First-principles data

formula	symmetry	case	method	remark	result	experimental value
MgHg2Zn2Te5	C2221	-	revPBE0	-	theoretical band gap 1.77 eV	-
SnPd₃	P6₃/mmc	-	PBEsol+DMFT	-	theoretical band gap 0.00 eV	-
Ta4AlGe	I422	-	vdW-DF3-opt2	-	theoretical band gap 0.00 eV	-
ordered NiGe₁.₅Si₀.₅	Aem2	-	MACE-MPA-0 (machine-learned potential)	-	lowest optical-branch frequency at the BZ center (negative for an imaginary mode) 89.06 cm⁻¹	-
Sn₄Au₂Ag	R-3m	-	GGA-PBEsol	-	enthalpy of formation -0.14 eV atom⁻¹	-
GaScY₂N₄	C2	-	MACE-MPA-0 (machine-learned potential)	-	enthalpy of formation -1.26 eV atom⁻¹	-
Ba4Sn2SO7	C2/m	-	r²SCAN	-	mass density 6.042 g/cc; mean nearest-neighbour (NN) spacing 2.254 Å; length of lattice vector a 6.241 Å; b-axis lattice constant 13.23 Å; c-axis lattice parameter 6.212 Å; β (conventional cell) 94.28 deg	-
GaRh₆Mo	P4/mmm	-	r2SCAN+SOC	-	electronic DOS in a window of about ±0.2 eV centered on the Fermi energy 0.614 states/eV per atom	-
Heusler AlRu₂Ti	Fm-3m	-	HISS	-	average volume per atom 13.6 Å³/atom	-
Sb₂Te₃	R-3c	-	PET-OMAD-S (machine-learned potential)	doubtful: the cell is unstable against strain in DFT	G_VRH 8.91 GPa; Young's modulus (Voigt–Reuss–Hill average) 24.75 GPa; elastic stiffness c11 44.20 GPa; elastic stiffness c12 29.19 GPa; elastic stiffness c13 34.69 GPa; elastic stiffness c33 55.02 GPa	Sb2Te3 (R-3m): shear modulus 18 GPa (polycrystal, 300 K, resonant ultrasound), Young's modulus 45 GPa (polycrystal, 300 K, resonant ultrasound)
NiAgI₄	C2	-	HSE	-	theoretical band gap 0.79 eV	-
AlGaPSb	P3m1	+2.25% shear strain between [0001] and [11-20]	r²SCAN	-	strain-induced change in total energy 1.222 meV/atom; shearing stress 0.705 GPa	-
HgCdBeSe₃	P3m1	-	r²SCAN	-	average volume per atom 25.1 Å³/atom	-
ScSiS3	R-3	-	r2SCAN+D3(BJ)	-	enthalpy of formation -1.47 eV atom⁻¹	-
B2 TiAu	Pm-3m	-	HSEsol	doubtful	magnetization M 0.67 μ_B/atom	-
Ge₃SiC	Ima2	-	r²SCAN	-	average volume per atom 17.9 Å³/atom	-